First-principles data

crystal, space group, system, theory, volume [Å³/atom], observed
CoNi12Au3, P4/mmm, -, PET-OMat-S (machine-learned potential), 12.1, -
Ag3Au2Y3, "P-62m, no. 189", +1% uniaxial strain along [11-20], r2SCAN, 22.7, -
O5Sc2Sr2, "P4/mmm, no. 123", -, PBEsol, 14.1, -
IrTiV3Zr, "R3m, no. 160", -, r2SCAN, 15.7, -
La3Mg2Sn, "Cmmm, no. 65", +2.4% uniaxial strain along [010], PBEsol, 29.8, -
Mo3Ta5, "P4/mmm, no. 123", -, r2SCAN, 17.0, -
Rb2UO4, I4/mmm, -, PET-MAD-S 1.6+D3(BJ) (machine-learned potential), 18.5, -
As2GaIn6Sb5, "R3m, no. 160", -, MACE-MPA-0 (machine-learned potential), 33.5, -
Al3AsBP3, "P3m1, no. 156", -, HSE06, 18.8, -
Rb2SrSn2Se4, C2/m, -, MACE-MPA-0 (machine-learned potential), 34.3, -
BCo6Zr2, "Fm-3m, no. 225", -, PBEsol, 11.6, -
CrSe4Zn2, "P-42m, no. 111", -, rev-vdW-DF2, 25.6, -
Pt5Sn2, "P4/mmm, no. 123", -, MACE-MPA-0 (machine-learned potential), 18.0, -
HgPbTe2, "P-4m2, no. 115", -, vdW-DF-cx, 40.8, -
orthorhombic strontium zirconate, "Pnma, no. 62", +2.4% uniaxial strain along [100], HSE06, 13.9, unstrained SrZrO3 (Pnma): volume = 13.79 Å³/atom (diffraction)
NbSnO4, Cmmm, -, PBEsol, 12.1, -